Computed values

Crystal & Space group & observed & Functional & Remark & Result \\
\hline
hexagonal LiIO3 & - & volume 13.44 Å³/atom (diffraction) & r2SCAN+D3 & - & average volume per atom 13.0 Å3/atom \\
potassium lead chloride (KPb2Cl5) & P21/c, monoclinic & - & PBE & it relaxed far from the starting structure & formation energy from the elements -1.42 eV per atom \\
Ba3MgTa2O9 & P-3m1 & static permittivity 24.6 (hexagonal perovskite) & r²SCAN & - & ε(0) 28.0 \\
chalcopyrite AgFeSe2 & I-42d, tetragonal & - & AM05 & in its own antiferromagnetic order & net magnetic moment μ 0.00 μB per atom \\